First-principles data

Q: What does GGA-PBE give for the potassium lead arsenide K$_{2}$PbAs$_{2}$ in Ibam, no. 72?
A: The volume is 36.8 Å³/atom.

Q: What does GGA-PBEsol give for NaCl (common salt) (under uniaxial strain of -1.5% in the [111] direction)?
A: The volume is 21.8 Å³/atom.
Measurements on unstrained NaCl (Fm-3m) find a volume of 21.99 Å³/atom (293 K, diffraction).

Task: estimate the rigid-ion Morse (force field) result for wurtzite magnesium monoxide (+0.75% (0001) biaxial strain).
Answer: volume 12.0 Å³/atom
When unstrained MgO (Fm-3m) is measured, the volume is 9.31 Å³/atom (296 K, diffraction).

Task: estimate the GGA-PBE result for GeSnO3 in Amm2.
Answer: volume 13.9 Å³/atom

Q: What does PET-OMat-S+D3(BJ) (machine-learned potential) give for cubic perovskite AlBiO$_{3}$ in Pm$\bar{3}$m, no. 221 (pressure: 10 GPa)?
A: The volume is 10.2 Å³/atom.

Q: What does GGA-PBEsol give for C1 Cu2 N2 in I4/mmm, no. 139?
A: The volume is 11.9 Å³/atom.

Task: estimate the PET-OMat-S (machine-learned potential) result for K$_{2}$WCl$_{6}$ (dipotassium hexachlorotungstate) in Fm$\bar{3}$m, no. 225.
Answer: volume 28.3 Å³/atom

Task: estimate the LDA result for 1T-NbTe2 in P-3m1.
Answer: volume 25.4 Å³/atom
Experiment gives NbTe2 (C2/m) a volume of 26.20 Å³/atom (diffraction).